Calculated properties

Crystal  Symmetry  System  Theory  Remark  Magnetic moment [μ_B/atom]  experiment
Ni<sub>2</sub>AuAg  C2/m  AFM stacking of FM (001) layers  GGA-PBE  -  0.00  -
NiO  R-3m  under biaxial strain of +2% in the (11-20) plane  GGA-PBEsol  -  0.00  -
γ-TiFeH<sub>2</sub>  Cmmm  Cmmm starting structure  r2SCAN meta-GGA  -  0.34  -
MnPtCoNi<sub>5</sub>  Pmmm  -  DFT-LDA  -  0.92  -
Fe<sub>3</sub>Co<sub>3</sub>Si<sub>2</sub>  R3m  under biaxial strain of -1.5% in the (0001) plane  GGA-PBEsol  -  1.30  unstrained Fe1.5Co1.5Si (alloy, Fm-3m): saturation moment per atom 1.405 μB (1.8 K, SQUID magnetometry)
fcc Fe  Fm-3m  -  AM05  not the ground state  0.00  Fe (fcc, Fm-3m): saturation moment per atom 2.5 μB (film, metastable fcc, epitaxial, high-spin, lattice constant 3.65 A)
LiCrTiO<sub>4</sub>  Imma  -  PBE+U  -  0.00  -
W2MnSi  Fm-3m  -  GGA-PBE  not the ground state; doubtful  0.40  -